{"compound": "LiF", "space_group": "P63/mmc, #194", "observed": "LiF (Fm-3m): volume = 8.17 Å³/atom (diffraction)", "method": "r2SCAN", "volume [Å³ per atom]": 8.1}
{"compound": "Ba4Sr8Ca4LaAsS16", "space_group": "I4/m", "method": "r2SCAN+rVV10", "volume [Å³ per atom]": 27.7}
{"compound": "CdZnSi2N4", "space_group": "Pc", "method": "HSE06", "volume [Å³ per atom]": 11.1}
{"compound": "Pd8BiS", "space_group": "I4/mmm, #139", "method": "r2SCAN+rVV10", "volume [Å³ per atom]": 16.3}